First-principles data

Calculations on YNbCo [Pbcm] with r2SCAN meta-GGA yield a magnetic moment of 0.0 μB/atom.
With r2SCAN meta-GGA, we obtain for Tc₄Ta₅Sr₄K₅O₂₇ [P4/mmm] a largest atomic moment of 1.36 μB, a magnetisation of 0.00 T and a lead of parallel spins over the best other order of -402 meV per magnetic atom.
With r2SCAN+U, we obtain for copper metaborate [I4₁/amd] a shear modulus of 37 GPa and a Young's modulus of 101 GPa.
With r2SCAN meta-GGA, we obtain for Ba2SrAl2N4 [P-1] a volume of 17 Å³/atom.
Calculations on Hg₃Tl₂Te₄ [C2/c] with r2SCAN+rVV10 yield a magnetic moment of 0.0 μB/atom.
Calculations on chalcopyrite ZnGeSb2 [I-42d] with HSEsol yield a calculated least direct gap of 0.62 eV, a calculated band gap with spin-orbit coupling of 0.40 eV, a density of 5.72 g/cm³ and an energy above competing phases of 18 meV/atom.
Calculations on HfO₄C [P1̄] with r2SCAN+rVV10 yield a calculated least direct gap of 5.40 eV.
With HSE06 fit to orders, we obtain for Fe2VO5 [C2/c] (transition: Néel) a mean-field Néel temperature by the fit to orders in HSE06 of 445 K, a Curie-Weiss temperature by the fit to orders in HSE06 of -103 K, a magnon bandwidth by the fit to orders in HSE06 of 68 meV and a magnon speed by the fit to orders in HSE06 of 14.1 km/s.
Calculations on B2 AuSc with r2SCAN meta-GGA yield a volume of 19 Å³/atom. As measured, it has a volume of 19.14 Å³/atom (diffraction).
Calculations on La2CuP2O [C2/m] with r2SCAN+rVV10 yield a formation energy of -2.0 eV/atom.
Calculations on GaNiPt₂ [I4/mmm] with r2SCAN meta-GGA (remark: the magnetic order is undecided) yield a largest atomic moment of 0.87 μB, a magnetisation of 0.00 T, a size of the spin polarisation at Fermi level of 0.00 % and a lead of parallel spins over the best other order of -3 meV per magnetic atom.
With r2SCAN meta-GGA, we obtain for Ta₂SrO₄ [Pbcm] (spin polarization neglected) a calculated band gap of 1.3 eV.
With r2SCAN meta-GGA, we obtain for Zr₂₁S₈ [I4/m] a magnetic moment of 0.0 μB/atom.
With r2SCAN+rVV10, we obtain for Cs2CeO3 [Cmc21] a bulk modulus of 40 GPa.
Calculations on a WTiN₂(101̄1) slab [P6₃/mmc] with r2SCAN meta-GGA yield a surface energy of 1.5 J/m2.
Calculations on GaIn₂Hf₃ [P4/mmm] with r2SCAN meta-GGA yield a magnetic moment of 0.0 μB/atom.